First-principles data

Q: What does DFT-PBE give for Ba2XeO6 (P-3m1)?
A: The formation enthalpy is -1.0 eV atom⁻¹.

Task: estimate the DFT-r2SCAN result for rhodium vanadate (RhVO4) (Cmm2).
Answer: formation enthalpy -1.8 eV atom⁻¹

Task: estimate the DFT-r2SCAN result for Mn2SiS4 olivine.
Answer: formation enthalpy -1.0 eV atom⁻¹

Q: What does DFT-r2SCAN give for Ca4Au5Cd3 (Pm)?
A: The formation enthalpy is -0.7 eV atom⁻¹.

Q: What does DFT-r2SCAN give for Ti6Sn2N (P-3m1)?
A: The formation enthalpy is -0.8 eV atom⁻¹.

Q: What does r2SCAN+D4 give for (As4S4)(NH3)2 (C2)?
A: The formation enthalpy is -0.2 eV atom⁻¹.

Task: estimate the r2SCAN+D4 result for PI4Cl3 (P21/m).
Answer: formation enthalpy -0.4 eV atom⁻¹

Task: estimate the r2SCAN+U result for LiMgFeO3 (Imm2).
Answer: formation enthalpy -2.3 eV atom⁻¹

Q: What does DFT-r2SCAN give for Hf2CN (Fd-3m)?
A: The formation enthalpy is -1.6 eV atom⁻¹.

Q: What does r2SCAN+rVV10 give for CdI2-type hafnium ditelluride?
A: The formation enthalpy is -1.0 eV atom⁻¹.

Q: What does HSEsol give for Fr2TlScCl6 (P21/c)?
A: The formation enthalpy is -2.0 eV atom⁻¹.

Q: What does HSEsol give for rubidium cadmium bromide (RbCdBr3) (Pnma)?
A: The formation enthalpy is -1.4 eV atom⁻¹.
Measurements on it find a formation enthalpy of -727 kJ/mol (by solution calorimetry).

Task: estimate the DFT-r2SCAN result for Mn5AuSn2 (P4/mmm).
Answer: formation enthalpy -0.1 eV atom⁻¹

Task: estimate the r2SCAN+rVV10 result for Ta3C2Te2 (P-3m1).
Answer: formation enthalpy -0.5 eV atom⁻¹

Q: What does DFT-r2SCAN give for SrCuN (I4/mmm)?
A: The formation enthalpy is -0.5 eV atom⁻¹.

Task: estimate the DFT-r2SCAN result for TiFeCoGe (P4/nmm).
Answer: formation enthalpy -0.4 eV atom⁻¹